PET-MAD-S 1.6 (machine-learned potential) gives Y4NS3 (I4/mmm) (remark: without LO-TO splitting) a highest phonon wavenumber at q = 0 (without LO–TO splitting) of 396 1/cm. r²SCAN+rVV10 predicts that ZrIr2SSe5 (Cm) has a mean atomic volume of 21.4 Å^3/atom. HSE06 predicts that MoNi3 (Pm-3n, cubic) has a formation energy per atom of 0.09 eV/atom. HSE06 gives K3SeTaTe3 (R3m, rhombohedral) (+2.4% strain along the [1-100] axis, no transverse cell relaxation) a calculated minimum direct band gap of 2.083 eV, a strain energy per atom of 1.136 meV/atom and an axial stress under uniaxial loading (tensile positive) of 0.381 GPa. PBEsol gives BaHf2O6Sr (R3, rhombohedral) (external pressure of 10 GPa) (remark: without LO-TO splitting) a highest phonon wavenumber at q = 0 (without LO–TO splitting) of 715 1/cm. r2SCAN predicts that Cu2MgSeSnTe3 (Cm, monoclinic) has a mean atomic volume of 28.4 Å^3/atom. rev-vdW-DF2 gives Au2InY2 (Cmmm, orthorhombic) an electronic density of states near the Fermi level (within about 0.2 eV) of 0.655 states/eV per atom. PET-OMat-S (machine-learned potential) predicts that As4Ba2Co3Ir (C222, orthorhombic) has a Debye temperature from elastic constants of 255.5 K. In the lab, BaCo1.5Ir0.5As2 (alloy, I4/mmm) shows a Debye temperature of 297 K (calorimetric, T^3 term of relaxation heat capacity). rev-vdW-DF2+U gives ErFe2Si2 (I4/mmm, tetragonal) (+2% (001) biaxial strain, out-of-plane dimension fixed) a spin polarisation near the Fermi level of 4.76 % and a maximum site-projected spin moment of 2.979 μ_B. AM05 predicts that VMoN2 (Pnnm) has an electronic density of states near the Fermi level (within about 0.2 eV) of 0.477 states/eV per atom. r2SCAN gives C2LiO2 (C2/m, monoclinic) (remark: without LO-TO splitting) a highest phonon wavenumber at q = 0 (without LO–TO splitting) of 1851 1/cm. r2SCAN gives LaO3Y (P-3m1, trigonal) (+2% strain along the [0001] axis, no transverse cell relaxation) an avg. NN distance rNN of 2.356 Å, a minimum first-shell distance around La of 2.311 Å and a longest La–neighbour distance in the first coordination sphere of 2.707 Å.